Calculations on 2H-SnS2 (P-3m1) (+1.6% biaxial strain in the (10-10) plane) with r²SCAN+D3(BJ) (remark: without LO-TO splitting) yield a top zone-centre optical mode of 342 1/cm. In the lab, unstrained SnS2 (P-3m1) shows a highest zone-centre phonon of 339 cm⁻¹ (single crystal, room-temperature far-infrared reflectivity). Calculations on InGa3As2Sb2 (R3m) (+3% biaxial strain in the (11-20) plane, other dimensions held) with r2SCAN (remark: without LO-TO splitting) yield a top zone-centre optical mode of 234 1/cm. With PBEsol, we obtain for K₂NaBr₃ (I4/mmm) (keeping the NaK₂Cl₃ lattice) (remark: without LO-TO splitting) a top zone-centre optical mode of 191 1/cm. With r2SCAN, we obtain for InCuGeS₄ (I4̄) ((100) plane strained biaxially by +1%) (remark: without LO-TO splitting) a top zone-centre optical mode of 378 1/cm. Calculations on tolovkite (IrSbS) (P2₁3) with PBEsol (remark: without LO-TO splitting) yield a top zone-centre optical mode of 355 1/cm. Calculations on Ag₂SiTe₃ (C2/c) with PBEsol (remark: without LO-TO splitting) yield a top zone-centre optical mode of 346 1/cm. With PBEsol, we obtain for PbAlLa (I4₁md) (remark: without LO-TO splitting) a top zone-centre optical mode of 315 1/cm. Calculations on AuNiTe (F4̄3m) with PBEsol (remark: without LO-TO splitting) yield a top zone-centre optical mode of 185 1/cm. With PBEsol, we obtain for Sn₅Mg (P6̄2m) (+0.75% uniaxial deformation along [0001]) (remark: without LO-TO splitting) a top zone-centre optical mode of 152 1/cm. Calculations on Zr3SeS5 (R3) (+0.5% biaxial strain in the (0001) plane) with r²SCAN+D3(BJ) (remark: without LO-TO splitting) yield a top zone-centre optical mode of 320 1/cm. Calculations on YAcRb₂S₄ (P2/m) with SevenNet-l3i5 (machine-learned potential) (remark: without LO-TO splitting) yield a top zone-centre optical mode of 240 1/cm. With r2SCAN, we obtain for BN (F-43m) (remark: without LO-TO splitting) a top zone-centre optical mode of 1040 1/cm. As measured, BN (F-43m) has a highest zone-centre phonon of 1056 cm⁻¹ (zinc blende (cubic), Raman scattering). With PBEsol, we obtain for InNiRh₂B (P4/mmm) (remark: without LO-TO splitting) a top zone-centre optical mode of 607 1/cm. With PBEsol, we obtain for Ti2C (R-3m) (remark: without LO-TO splitting) a top zone-centre optical mode of 655 1/cm. With PBEsol, we obtain for CV₂ (P3̄m1) (uniaxial ε_[0001] = +3%, ε⊥ = 0) (remark: without LO-TO splitting) a top zone-centre optical mode of 688 1/cm. Calculations on LaY3Pd4O10 (Pm) (-1.2% biaxial strain in the (001) plane) with PBEsol (remark: without LO-TO splitting) yield a top zone-centre optical mode of 618 1/cm. Calculations on ScBiSb2Se2Te4 (Pm) (+1% biaxial strain in the (010) plane) with r²SCAN+D3(BJ) (remark: without LO-TO splitting) yield a top zone-centre optical mode of 232 1/cm. Calculations on Hg₂SSe (P6₃mc) with PBEsol (remark: without LO-TO splitting) yield a top zone-centre optical mode of 254 1/cm. With PET-OMat-S (machine-learned potential), we obtain for chromium diphosphide (P6₃/mmc) (remark: without LO-TO splitting) a top zone-centre optical mode of 550 1/cm. Calculations on PtZrO₄ (I4₁md) with PBEsol (remark: without LO-TO splitting) yield a top zone-centre optical mode of 751 1/cm. With PBEsol, we obtain for AuLiBa₂As₂ (P6̄m2) (remark: without LO-TO splitting) a top zone-centre optical mode of 350 1/cm. Calculations on hafnium diselenide (R3̄m) (under 0.5 GPa pressure) with rev-vdW-DF2 (remark: without LO-TO splitting) yield a top zone-centre optical mode of 215 1/cm. With HSE06, we obtain for SrCu2Te2 (I4/mmm) (+2.4% uniaxial strain along [100], other dimensions held) (remark: without LO-TO splitting) a top zone-centre optical mode of 135 1/cm. With r2SCAN, we obtain for CaC2-type barium peroxide (remark: without LO-TO splitting) a top zone-centre optical mode of 909 1/cm. Experiment gives it a highest zone-centre phonon of 843 cm⁻¹ (powder, Raman). Calculations on AlGeSb (P3̄m1) with PET-OMAD-S (machine-learned potential) (remark: without LO-TO splitting) yield a top zone-centre optical mode of 379 1/cm. With r2SCAN, we obtain for CdGeAsSb (Cc) (remark: without LO-TO splitting) a top zone-centre optical mode of 251 1/cm. Calculations on Al₄In₂N₅P (P3m1) with PBEsol (remark: without LO-TO splitting) yield a top zone-centre optical mode of 779 1/cm. With BEEF-vdW, we obtain for PtTiS₂Se₂ (P3̄m1) (under 1.5 GPa pressure) (remark: without LO-TO splitting) a top zone-centre optical mode of 323 1/cm. With PET-OMat-S (machine-learned potential), we obtain for PbCd2Te3 (Cc) (remark: doubtful: it relaxed to a cell whose proportions differ from the given one's by over 8%; without LO-TO splitting) a top zone-centre optical mode of 134 1/cm. Calculations on Co₃IrHf₂ (R3̄m) with PET-OMat-S (machine-learned potential) (remark: without LO-TO splitting) yield a top zone-centre optical mode of 303 1/cm. With PET-OMat-S (machine-learned potential), we obtain for Pb₂Au₂LiNaTe₄ (P2) (-2% uniaxial deformation along [100]) (remark: without LO-TO splitting) a top zone-centre optical mode of 192 1/cm. With PET-OMAD-S (machine-learned potential), we obtain for Na3As-type sodium phosphide (remark: without LO-TO splitting) a top zone-centre optical mode of 231 1/cm.